When O2Sr (I4/mmm) is measured, the volume is 13.76 Å³/atom (diffraction).
Q: What does DFT (LDA) give for O2Sr in Immm, orthorhombic?
A: The cell volume per atom is 14.3 Å^3/atom.

Q: What does DFT (r2SCAN) give for CuHg2InS4 in Cm, monoclinic?
A: The cell volume per atom is 23.5 Å^3/atom.

Measurements on NTa (P6/mmm) find a volume of 11.31 Å³/atom (diffraction).
Task: estimate the AM05 result for NTa in Pm-3m, cubic.
Answer: cell volume per atom 12.4 Å^3/atom

Task: estimate the DFT (r2SCAN) result for ordered Sn0.3Si0.7 in I-4m2, tetragonal (1.5 GPa).
Answer: cell volume per atom 23.6 Å^3/atom

Q: What does hybrid DFT (HSE06) give for IrNiGe4 in P4/mmm?
A: The cell volume per atom is 16.1 Å^3/atom.

Q: What does r2SCAN+D4 give for Cd3Zn4Se7 in R3m (-1% biaxial strain in the (0001) plane)?
A: The cell volume per atom is 24.6 Å^3/atom.

Task: estimate the DFT (LDA) result for AlGe2Zr6 in P-62m, hexagonal.
Answer: cell volume per atom 19.5 Å^3/atom

In the lab, unstrained B2Ru (Pmmn) shows a volume of 8.97 Å³/atom (diffraction).
Task: estimate the hybrid DFT (HSE06) result for ReB2-type B2Ru in P6_3/mmc, hexagonal (+2% [0001] uniaxial strain).
Answer: cell volume per atom 8.8 Å^3/atom

Q: What does DFT (PBEsol) give for LaScN2 in P3m1?
A: The cell volume per atom is 14.4 Å^3/atom.

Q: What does DFT (PBEsol) give for BaCuO2 in Cmmm, orthorhombic?
A: The cell volume per atom is 14.7 Å^3/atom.

Task: estimate the PET-OMAD-S (machine-learned potential) result for ordered GaP0.6Sb0.4 in I-4m2, tetragonal.
Answer: cell volume per atom 23.2 Å^3/atom

Q: What does PET-OMAD-S (machine-learned potential) give for stannite CdCu2S4Sn in I-42m, tetragonal?
A: The cell volume per atom is 20.7 Å^3/atom.